DFT results

[rev-vdW-DF2] MnBr2 (C2/m), at 3 GPa: magnetic moment per atom = 0.00 Bohr magnetons per atom
[LAK] hexagonal YInH6O6 (#174): average electron effective mass = 0.40 m₀
[MACE-MPA-0 (machine-learned potential)] orthorhombic NdOCl (#67): mean atomic volume = 18.8 Å3/atom; vs lab value: NdOCl (P4/nmm): volume = 18.25 Å³/atom (diffraction)
[PBEsol] cubic LaB6 (#221), constrained to the CaB6 lattice: Voigt-Reuss-Hill Poisson ratio ν_VRH = 0.203, longitudinal sound velocity v_l (polycrystalline) = 8.685 km s⁻¹, polycrystalline transverse sound velocity = 5.301 km s⁻¹, Debye temperature from elastic constants = 807.5 K; vs lab value: unstrained LaB6 (Pm-3m): Poisson's ratio = 0.2, Debye temperature = 404 K (298 K, from elastic constants, derived from measured elastic constants)
[PBE] hexagonal MoCoSi (#189), uniaxial strain ∥ [11-20]: +1.5%: mean atomic volume = 12.8 Å3/atom
[PET-OMAD-S (machine-learned potential)] PbSiGe2 (P3m1), +2% biaxial strain in the (0001) plane: strain energy E_s = 7.074 meV/atom, average in-plane stress (σ_xx + σ_yy)/2 (tensile > 0) = 2.053 GPa
[EAM (force field)] orthorhombic TiMo (#65), uniaxial strain ∥ [010]: +0.5% (remark: doubtful: it relaxed to a cell whose proportions differ from the given one's by over 8%): frequency of the lowest Γ-point optical mode (negative values denote imaginary frequencies) = 111.8 cm^-1
[GFN1-xTB (tight binding)] rhombohedral MoSi7C8 (#160), at 4 GPa: mean atomic volume = 11.4 Å3/atom
[r2SCAN] InBCO, sheet (remark: doubtful): electron affinity = 6.38 eV
[PBE] tetragonal TbMn2Ir2B4 (#77): mean atomic volume = 11.7 Å3/atom
[PBE] hexagonal Co2PBr (#187), biaxially strained by -1.5% in the (0001) plane (remark: doubtful): average DOS within approximately ±0.2 eV of the Fermi level = 0.448 states/eV per atom
[PBEsol] monoclinic BaNi2As2 (#12), biaxially strained by -1.6% in the (001) plane: mean atomic volume = 18.9 Å3/atom